| Compound | Symmetry | System | measured | Method | Remark | Result |
|---|---|---|---|---|---|---|
| NbMoSe3Te | P3m1 | - | - | vdW-DF2 | - | density of states within about 0.2 eV of the Fermi energy 0.650 states/eV per atom |
| Al3NAs2 | I-4m2 | - | - | GW (G₀W₀@r2SCAN) | - | calculated minimum direct band gap 1.167 eV |
| Hf5TiS6 | P-62m | biaxially strained by -1% in the (0001) plane | - | DFT (PBEsol) | - | density of states within about 0.4 eV of the Fermi energy 0.155 states/eV per atom; elastic strain energy 2.740 meV atom⁻¹; average in-plane normal stress (+ tensile, − compressive) -2.622 GPa |
| MnTiF6 | Fm-3m | -2% uniaxial strain along [111] | - | r2SCAN meta-GGA | - | average volume per atom 15.5 A^3/atom |
| LaMo2Si2C | P4/mmm | +0.8% uniaxial strain along [110] | - | vdW-DF3-opt2 | - | density of states within about 0.2 eV of the Fermi energy 0.490 states/eV per atom; elastic strain energy 0.761 meV atom⁻¹; uniaxial tensile stress (negative in compression) 1.926 GPa |
| CaTlO6Br | P312 | - | - | DFT-LDA | - | average volume per atom 13.2 A^3/atom |
| Ba4Au2CuAgAs4 | Imm2 | - | - | optB86b-vdW | - | calculated band-gap energy 0.00 eV |
| Ba5Bi2OSe | P4/mmm | on the lattice of Ba5Bi2OTe | - | MACE-MPA-0 (machine-learned potential) | - | lowest Γ-point phonon frequency excluding acoustic modes (imaginary reported as negative) -76.10 cm⁻¹ |
| Ti3VCN3 | Pmm2 | - | - | DFT-LDA | - | density of states within about 0.2 eV of the Fermi energy 0.438 states/eV per atom |
| ordered GeS0.5Se0.5 | R-3m | - | - | AM05 | without LO-TO splitting | highest Γ-point phonon frequency 201 cm⁻¹ |
| BaNi | P63/mmc | - | - | r2SCAN meta-GGA | without LO-TO splitting | highest Γ-point phonon frequency 264 cm⁻¹ |
| RbK2OCl | P4/mbm | - | - | DFT (PBEsol) | doubtful | direction-averaged optical dielectric constant 2.900; n∞ (orientational average) 1.703 |
| OsAlCl6 | R-3m | keeping the OsTlCl6 lattice | - | HSE12 | - | net magnetization 0.12 μB per atom |
| CaSrICl3 | R3m | - | - | HSE06+BSE | - | Eb^exc of the direct-exciton ground state 0.675 eV; n_BSE(589 nm) 1.960 |
| PdAuNiSn2 | P3m1 | - | - | SevenNet-0 (machine-learned potential) | without LO-TO splitting | highest Γ-point phonon frequency 179 cm⁻¹ |
| Al4NP2Sb | P-4m2 | biaxially strained by -0.8% in the (110) plane | - | DFT (PBEsol) | - | elastic strain energy 1.095 meV atom⁻¹; average in-plane normal stress (+ tensile, − compressive) -1.181 GPa |
| Hf2SnS4Se2 | P-3m1 | +3.6% shear strain between [0001] and [1-100] | - | DD-r2SCANH | - | calculated minimum direct band gap 2.005 eV |
| HfNbCSb | P63mc | - | - | HSE06 hybrid DFT | - | lowest Γ-point phonon frequency excluding acoustic modes (imaginary reported as negative) 76.60 cm⁻¹ |
| SrLaAu2P2 | P-3m1 | -2.4% uniaxial strain along [11-20] | - | DFT-LDA | - | density of states within about 0.2 eV of the Fermi energy 0.366 states/eV per atom |
| GaBrI2 | Cm | - | - | PET-OMAD-S+D3(BJ) (machine-learned potential) | - | average volume per atom 33.4 A^3/atom |
| SiGeO4 | P1 | at 2 GPa | - | DFT (PBEsol) | without LO-TO splitting | highest Γ-point phonon frequency 1086 cm⁻¹ |
| marcasite FeS2 | Pnnm | - | - | PBEsol+DMFT | - | calculated band-gap energy 0.82 eV |
| NbIrPb | F-43m | - | - | r2SCAN meta-GGA | without LO-TO splitting | highest Γ-point phonon frequency 180 cm⁻¹ |
| MgSc2Pd3 | P4/mmm | - | - | HSE06 hybrid DFT | - | average volume per atom 17.4 A^3/atom |
| beta-Si3N4 | P63/m | at 9 GPa | Si3N4 (amorphous) at ambient pressure: band gap = 5.0 eV (stoichiometric) | HSE06 hybrid DFT | - | calculated band-gap energy 5.93 eV |
| ordered ZnS0.2Se0.8 | I-4m2 | - | ZnS0.2Se0.8 (P63mc): band gap = 2.84 eV (nanostructure, UV-vis absorption edge) | SOGGA | - | calculated minimum direct band gap 1.393 eV |
| RbCsAg3AuP2 | Cm | - | - | r2SCAN meta-GGA | doubtful | direction-averaged optical dielectric constant 7.502; n∞ (orientational average) 2.739 |
| SrYAl4 | F-43m | biaxially strained by +1% in the (110) plane | - | DFT (PBEsol) | - | lowest Γ-point phonon frequency excluding acoustic modes (imaginary reported as negative) 135.1 cm⁻¹ |
| MoIr5 | Cmmm | - | - | AM05 | - | density of states within about 0.2 eV of the Fermi energy 0.733 states/eV per atom |
| VW3 | P4/mmm | - | - | vdW-DF3-opt2 | - | density of states within about 0.2 eV of the Fermi energy 0.404 states/eV per atom; mean Fermi speed 7.136 10⁵ m/s |
| SrRu2O6 | P-31m | - | - | OFR2 | - | average volume per atom 13.5 A^3/atom |
| TiRh | Cmcm | keeping the VRh lattice | - | HSE06 hybrid DFT | - | density of states within about 0.4 eV of the Fermi energy 0.555 states/eV per atom |